Computed values

* RbNaV$_2$O$_6$ (rubidium sodium vanadium oxide) (C2/c, no. 15): r²SCAN r2SCAN gap without the coupling 3.62 eV
* silver aluminum selenide (P4$_2$/m, no. 84): r²SCAN r2SCAN gap without the coupling 2.73 eV; vs measured: AgAlSe2 (I-42d): band gap 2.7 eV (powder, diffuse reflectance)
* C$_8$H$_5$FeNO$_2$ (P2$_1$2$_1$2$_1$, no. 19): r²SCAN r2SCAN gap without the coupling 3.52 eV
* Rb$_2$Au$_2$SeS (Amm2, no. 38): r²SCAN r2SCAN gap without the coupling 2.24 eV
* boric acid (P3$_2$, no. 145): r²SCAN r2SCAN gap without the coupling 6.97 eV
* BaCuO2Br (Cmcm): r²SCAN r2SCAN gap without the coupling 1.17 eV
* HP-bismuth oxide: r²SCAN r2SCAN gap without the coupling 2.11 eV; vs measured: Bi2O3 (P21/c): band gap 2.8 eV (approximate)
* Sr$_2$LaAgTe$_4$ (strontium lanthanum silver telluride) (P2/m, no. 10): r²SCAN r2SCAN gap without the coupling 0.91 eV
* C$_5$H$_4$N$_4$O (C2/c, no. 15): r²SCAN r2SCAN gap without the coupling 3.01 eV
* Ca$_2$BiScO$_6$ (calcium bismuth scandium oxide) (P2$_1$/c, no. 14): r²SCAN r2SCAN gap without the coupling 2.69 eV
* C$_5$H$_{13}$N$_3$O$_5$ (P2$_1$, no. 4): r²SCAN r2SCAN gap without the coupling 4.05 eV
* C$_{12}$H$_8$O$_3$ (P-1, no. 2): r²SCAN r2SCAN gap without the coupling 2.84 eV
* C26H26S2 (P-1): r²SCAN r2SCAN gap without the coupling 2.55 eV
* Ba$_2$SrCrN$_4$ (barium strontium chromium nitride) (Pmmn, no. 59): r²SCAN r2SCAN gap without the coupling 1.23 eV
* intermetallic Zr$_2$RuPdBi$_2$ (I-42d, no. 122): r²SCAN r2SCAN gap without the coupling 0.82 eV
* Cs$_6$IBr$_5$ (C2/m, no. 12): r²SCAN r2SCAN gap without the coupling 4.71 eV
* Li$_2$BeGeO$_4$ (I-4, no. 82): r²SCAN r2SCAN gap without the coupling 5.39 eV
* Ca$_5$CdSe$_6$ (calcium cadmium selenide) (C2/m, no. 12): r²SCAN r2SCAN gap without the coupling 2.59 eV
* NaAg$_5$Br$_6$ (sodium silver bromide) (C2/m, no. 12): r²SCAN r2SCAN gap without the coupling 1.63 eV
* KLiMgS2 (I-4m2): r²SCAN r2SCAN gap without the coupling 3.80 eV
* C$_7$H$_5$ClO$_3$ (P2$_1$/c, no. 14): r²SCAN r2SCAN gap without the coupling 2.89 eV
* C$_5$H$_5$O$_3$N (P-1, no. 2): r²SCAN r2SCAN gap without the coupling 3.66 eV
* ZnSnF$_4$ (zinc tin fluoride) (C2/c, no. 15): r²SCAN r2SCAN gap without the coupling 3.37 eV
* Sr2SnS5 (P21212): r²SCAN r2SCAN gap without the coupling 1.65 eV; vs measured: Sr2SnS5 (monoclinic): band gap 2.38 eV
* CsLi$_2$NbS$_4$ (cesium lithium niobium sulfide) (I-42m, no. 121): r²SCAN r2SCAN gap without the coupling 2.36 eV
* Cu$_2$HfTe$_2$Se (C2/m, no. 12): r²SCAN r2SCAN gap without the coupling 0.13 eV
* KYP2O7 (Cmcm): r²SCAN r2SCAN gap without the coupling 6.03 eV
* Cs4OsO6 (R-3c): r²SCAN r2SCAN gap without the coupling 1.90 eV
* MgCdS2 (Pna21): r²SCAN r2SCAN gap without the coupling 2.81 eV
* Ba$_4$In$_2$Te$_2$Se$_5$ (P4/mbm, no. 127): r²SCAN r2SCAN gap without the coupling 2.20 eV
* SrNpN3 (C2/m): r²SCAN r2SCAN gap without the coupling 0.38 eV
* Li4AlRh3O8 (R-3m): r²SCAN r2SCAN gap without the coupling 1.85 eV